[HSEsol] SnLiNaS₂ (P4/nmm, no. 129): formation enthalpy = -0.94 eV/atom
[HSE06] AuSr₂AgO₄ (C2/m, no. 12): average volume per atom = 15.7 Å³/atom
[r²SCAN] NbLiSiO₅ (Cc, no. 9): mass per unit volume = 3.59 g cm⁻³, cohesion energy = 6.23 eV/atom
[r²SCAN] SnGaGd₆ (Fm3̄m, no. 225): formation enthalpy = -0.43 eV/atom
[PBE] Hf₂S (P6₃/mmc, no. 194), compare: mixture: DFT-PBE atomic volume = 19.55 Å³/atom, ΔE_f (PBE) = -1.026 eV/atom
[G0W0@r2SCAN] HfZr2Ir3Sb3 (P3m1), start: r²SCAN: minimum direct G0W0 band gap (r2SCAN starting point) = 1.93 eV, offset of the smallest direct gap above the band gap in G0W0 starting from r2SCAN = 0.00 eV
[PBE] ScRh2Sb (Fm-3m): net spin moment = 0.00 Bohr magnetons per atom
[r²SCAN] BeNaH₃ (Pnma, no. 62): average volume per atom = 10.2 Å³/atom
[r2SCAN+rVV10] LiHoF4 (Pmma): average volume per atom = 11.5 Å³/atom
[r²SCAN] Mn₂Li₃O₄ (P4̄2c, no. 112): mass per unit volume = 3.45 g cm⁻³, E_compound − E_competing phases = 159 meV per atom, cohesion energy = 4.42 eV/atom
[r2SCAN+rVV10] SnZnCu₂S₄ (Pc, no. 7): average volume per atom = 19.6 Å³/atom [experimental value: SnZnCu2S4 (I-4): volume = 20.02 Å³/atom (293 K, diffraction)]
[PBEsol against the same mixture] Ru₂As (Pnma, no. 62), compare: mixture: PBEsol decomposition energy ΔE_decomp (compound minus competing-phase mixture) = 119 meV per atom
[r²SCAN] TcSc (Pm3̄m, no. 221), non-spin-polarized: formation enthalpy = -0.02 eV/atom
[r2SCAN+U] Mn₃NaSbO₆ (C2, no. 5): average volume per atom = 12.4 Å³/atom
[HSE06] ordered Cs₀.₇₅Na₀.₂₅Au (I4̄3m, no. 217): theoretical minimum direct band gap = 1.94 eV
[r²SCAN] Ba3Ge15Si8 (P42/mmc): theoretical energy gap = 0.00 eV